1. GeO (space group P4/nmm): LDA volume 13.0 Å³/atom
2. wurtzite BeO (space group P63mc): MACE-MPA-0 (machine-learned potential) volume 7.1 Å³/atom; vs measured: volume 6.90 Å³/atom (diffraction)
3. B2 NiAl (space group Pm-3m): PBE volume 12.1 Å³/atom; vs measured: volume 11.96 Å³/atom (diffraction)
4. L12 ScPt3 (space group Pm-3m): PBEsol volume 15.4 Å³/atom; vs measured: volume 15.45 Å³/atom (diffraction)
5. CaNTe3 (space group R-3): PBE+D3(BJ) volume 27.7 Å³/atom
6. LiO13V8 (space group P1): PBE+U volume 11.8 Å³/atom
7. Ge2NiRu (space group P21), (010) plane strained biaxially by -0.8%: PET-OMat-S (machine-learned potential) volume 13.7 Å³/atom
8. B2BaCuO5 (space group C2), (001) plane strained biaxially by +1.5%: PBE volume 13.8 Å³/atom; vs measured: unstrained B2BaCuO5 (C2): volume 13.04 Å³/atom (diffraction)
9. Hf2Se6Zr (space group P-31m): LDA volume 23.2 Å³/atom
10. Sc4InN5 (space group C2/m), -1% uniaxial strain along [100]: PBE volume 11.8 Å³/atom
11. LaReSbBi (space group I4/mmm): PBE volume 26.5 Å³/atom
12. KNaGeAs2 (space group Ima2): PET-OMat-S (machine-learned potential) volume 29.3 Å³/atom
13. O5SbTa (space group Cmcm): SevenNet-l3i5 (machine-learned potential) volume 18.9 Å³/atom
14. BiMg (space group P-6m2), (0001) plane strained biaxially by +1%: r²SCAN (remark: doubtful: it relaxed to a cell whose proportions differ from the given one's by over 8%) volume 27.8 Å³/atom
15. Ru3Co2Al5 (space group P2/m), +1.5% uniaxial strain along [100]: PBE volume 12.9 Å³/atom
16. LiNbO3 (space group C2/c): MACE-MPA-0 (machine-learned potential) volume 12.6 Å³/atom; vs measured: LiNbO3 (R3c): volume 10.55 Å³/atom (diffraction)
17. SiIn (space group P63mc): PBE volume 27.6 Å³/atom
18. fcc Ni: LDA volume 10.0 Å³/atom; vs measured: volume 10.94 Å³/atom (293 K, diffraction)
19. Al2AsP (space group P-4m2), (001) plane strained biaxially by +1.2%: GFN1-xTB (tight binding) volume 21.7 Å³/atom
20. AgCuAl2 (space group P-6m2), +3% biaxial strain in the (10-10) plane: PBEsol volume 15.3 Å³/atom
21. GeSi5 (space group C2/m): GFN1-xTB (tight binding) volume 22.4 Å³/atom
22. CoGe5Y (space group P4/mmm): PBE volume 18.1 Å³/atom
23. Mo5Ni (space group Cmmm), pressure: 7.5 GPa: EAM (force field) volume 14.7 Å³/atom
24. TiSi (space group Cmmm): PW91 volume 14.6 Å³/atom
25. CoPd2NiGe4 (space group Pm): PBE volume 15.3 Å³/atom
26. La4O3S3 (space group P2/m), pressure: 6 GPa: PET-MAD-S 1.6 (machine-learned potential) volume 20.2 Å³/atom
27. Pb2SnS3 (space group I4/mmm), at 1 GPa: PBEsol volume 24.5 Å³/atom
28. CdMg2Te6W (space group I4/m): PBEsol volume 29.4 Å³/atom
29. Fe3Mn2 (space group C2/m): PBE volume 11.2 Å³/atom
30. Mo2SSe3 (space group P-6m2): GFN1-xTB (tight binding) (remark: doubtful: it relaxed to a cell whose proportions differ from the given one's by over 8%) volume 19.6 Å³/atom
31. Al10CoTa (space group R-3), (0001) plane strained biaxially by -2.4%: PBEsol volume 14.6 Å³/atom
32. monoclinic HNaO, [100] axis strained uniaxially by -2%: PBE+D3(BJ) volume 10.0 Å³/atom; vs measured: unstrained HNaO (P21/m): volume 10.98 Å³/atom (diffraction)